Simulation summary

According to HSE06, InGa5Sb6 in P-4m2 has a calculated widest gap near the Fermi level of 0.596 eV and a calculated gap between filled and empty levels of 0.596 eV.
According to r²SCAN+rVV10, trigonal H6 Li1 Rb2 Rh1 in P-3m1, #164 has a calculated widest gap near the Fermi level of 3.633 eV and a calculated gap between filled and empty levels of 3.633 eV.
At the LDA level, phosphorus replacing silicon (site 2 of 5) in rhombohedral C7 Si5 Ti2 in R3m, #160 (20% P-doped) (remark: doubtful: the moment doesn't fit the electron count, so bands are partly filled on this k-mesh) shows a calculated widest gap near the Fermi level of 0.810 eV and a calculated gap between filled and empty levels of 0.000 eV.
When Ga0.25Al0.75As (alloy, F-43m) is measured, the band gap is 2.0 eV (300 K, indirect, Schottky barrier photoresponse). According to HSE03, rhombohedral ordered Ga0.25Al0.75As in R3m, #160 has a calculated widest gap near the Fermi level of 1.756 eV and a calculated gap between filled and empty levels of 1.756 eV.
In the lab, undoped MgGeO3 (Pbca) shows an optical gap of 5.68 eV (polycrystal, 295 K, diffuse reflectance). At the r2SCAN level, nickel replacing magnesium in CaIrO3-type magnesium metagermanate (1 of 6 replaced) shows a calculated widest gap near the Fermi level of 2.808 eV and a calculated gap between filled and empty levels of 2.808 eV.
At the HSE06 level, BaSrSbI in R3m shows a calculated widest gap near the Fermi level of 1.611 eV and a calculated gap between filled and empty levels of 1.611 eV.
Measurements on undoped MgB7 (Imma) find a band gap of 1.9 eV (single crystal, UV-vis spectroscopy). According to LDA, beryllium replacing magnesium (2-fold site) in monoclinic magnesium heptaboride (MgB7) in C2/m, #12 (1 of 8 replaced) has a calculated widest gap near the Fermi level of 1.173 eV and a calculated gap between filled and empty levels of 1.173 eV.
According to r2SCAN, titanium replacing indium in thortveitite-type indium disilicate (1 of 8 replaced) has a calculated widest gap near the Fermi level of 3.311 eV and a calculated gap between filled and empty levels of 0.436 eV.
Measurements on S2 Sb2 Se1 (alloy, Pnma) find a band gap of 1.42 eV (film, optical transmission). According to HSE06+D3(BJ), a neutral selenium vacancy defect in monoclinic S2 Sb2 Se1 in C2/m, #12 (30 atoms/cell) has a calculated widest gap near the Fermi level of 0.853 eV and a calculated gap between filled and empty levels of 0.853 eV.
At the HSE06 level, a neutral aluminum vacancy defect (site 4 of 4) in rhombohedral Al6 As5 Sb1 in R3, #146 (48 atoms/cell) shows a calculated widest gap near the Fermi level of 1.870 eV and a calculated gap between filled and empty levels of 0.000 eV.
Experimentally, MnBiVO5 (P-1) has a band gap of 1.8 eV (powder, diffuse reflectance). According to r2SCAN, MnBiVO5 in P-1 has a calculated widest gap near the Fermi level of 1.580 eV and a calculated gap between filled and empty levels of 1.580 eV.
According to HSE06, aluminum replacing indium (next to 2 As, 1 P and 1 Sb) in orthorhombic As6 In8 P1 Sb1 in Fmm2, #42 (1 of 16 replaced) has a calculated widest gap near the Fermi level of 0.502 eV and a calculated gap between filled and empty levels of 0.502 eV.